DFT results

r2SCAN meta-GGA gives Hg2Mo2O7 (P2/c) an enthalpy of formation of -1.6 eV/atom.

r2SCAN meta-GGA gives In2Ba3O6 (#139) an ionisation energy of a hydrogen-like donor of 16.3 meV, an effective Bohr radius of a hydrogenic donor of 20.0 Å and a static dielectric constant for point-charge screening of 21.9.

r²SCANh gives V3HfO9 (#14) (remark: the magnetic order is undecided) a total magnetic moment per atom of 0.0 μB per atom.

BEEF-vdW, on RPBE's structures gives the (210) facet of FeB-type hafnium monosilicide a BEEF-vdW hydrogen adsorption energy E_ads of -0.07 eV.

r2SCAN meta-GGA predicts that Be3Rh4Si (#139) has an incompressibility of 240 GPa.

r2SCAN meta-GGA predicts that Ga3AuTh2 (#187) has an incompressibility of 102 GPa.

r2SCAN meta-GGA gives the (10-13) facet of NbTiN2 (#194) a surface energy σ of 1.9 J/m².

the study of adsorption in HSE06 (starting from r²SCAN's structures) gives the (101) surface of ErRhP (Pnma) a ΔE_H* (HSE06) of -0.67 eV, an energy of adsorption of CO from the Heyd–Scuseria–Ernzerhof (HSE06) functional of -1.509 eV and a difference in adsorption energy (H minus CO) at the HSE06 level of 0.84 eV.

r²SCAN+rVV10 gives BiSn2Cd2P3 (#5) an average volume per atom of 28 Å3/atom.

r²SCAN+rVV10 gives RuSb7As24Te48 (#8) a modulus of rigidity of 14 GPa and a Young's modulus of 35 GPa.

HSE06 hybrid DFT gives In2Mg2Se2S3 (#164) an average volume per atom of 25 Å3/atom.

r2SCAN meta-GGA predicts that the (010) facet of Zn2Zr13 (#2) has a surface energy σ of 1.8 J/m².

r2SCAN meta-GGA gives CuPr3Si2 (#62) (remark: 4f moments left out) a total magnetic moment per atom of 0.3 μB per atom.

r²SCAN+U+rVV10 predicts that spinel nickel orthogermanate has an average linear thermal expansion coefficient at 300 K from r2SCAN+U in the full quasi-harmonic approximation of 5.8 ppm/°C and a proportion of the positive part of the thermal expansion coefficient α at 300 K cancelled by phonons with Grüneisen parameter γ < 0, from r2SCAN with a Hubbard U correction of 0.00 %.

r2SCAN meta-GGA gives the (20-21) surface of LaPt2Al3 (P6/mmm) a work function of 3.8 eV.

r2SCAN meta-GGA gives DySiO (#166) an average volume per atom of 17 Å3/atom.

r²SCAN+rVV10 predicts that half-Heusler MgCuSb (F-43m) has a total magnetic moment per atom of 0.0 μB per atom.

r2SCAN meta-GGA gives Fe2GdGeC (#63) an average volume per atom of 14 Å3/atom.

RPBE gives rock-salt titanium(III) nitride (compare: elements) a V_RPBE of 9.76 Å3/atom and an E_form (GGA-RPBE) of -1.522 eV/atom. In experiments on TiN (Fm-3m), the volume is 9.51 Å³/atom (diffraction) and the formation enthalpy is -80 kcal/mol (298 K).

an estimate of Ce³⁺'s light (r²SCAN+U ΔSCF and a learned potential's force constants, scaled to measurement) predicts that SnCa6O8 (#225) has an estimated Ce³⁺ 5d→4f emission energy of 2.42 eV.

r2SCAN meta-GGA gives the (011) surface of KMo2SbO8 (P-1) an IP of 6.1 eV.

r²SCAN+rVV10 predicts that scandium digermanate (#14) has an enthalpy of formation of -2.7 eV/atom.

r²SCAN+U, with Gd³⁺ and U = 5 eV predicts that AlGd3O6 (#36) (U: 5, valence: 3) has an uppermost filled 4f level position calculated with r2SCAN + Hubbard U of -4.7 eV and a position of the lowest unoccupied 4f level (r2SCAN+U) of 6.9 eV.

HSE06 hybrid DFT predicts that Ta2BaK2O7 (#139) has a theoretical VBM–CBM gap of 3.6 eV.

r²SCAN+U, scaled to measurement gives CaSr4O5 (#87) a photoluminescence (PL) emission energy of divalent manganese from r2SCAN with a Hubbard U correction of 1.97 eV.

r2SCAN meta-GGA predicts that the (100) surface of YTl2 (Cmmm) has a work function of 3.6 eV.

r2SCAN meta-GGA gives L12 Pd3Co an average volume per atom of 14 Å3/atom.

an optimally tuned hybrid with spin-orbit coupling predicts that Cu4Y4K2Se9 (#12) has a theoretical VBM–CBM gap of 2.1 eV.

HSE06 hybrid DFT predicts that Cs2WO4 (C2/m) has a theoretical VBM–CBM gap of 6.5 eV.

r2SCAN meta-GGA gives HoPtBi (F-43m) (remark: 4f moments left out) a total magnetic moment per atom of 0.0 μB per atom.

RPBE predicts that PtGe2 (Pnnm) (remark: on (101)) has an electrochemical double layer capacitance per unit area at the RPBE level of 14.0 μF/cm² and a potential of zero charge (RPBE) of -0.33 V.

r²SCAN+U, scaled to measurement predicts that Zn3BeS4 (R3m) has a photoluminescence (PL) emission energy of divalent manganese from r2SCAN with a Hubbard U correction of 2.10 eV.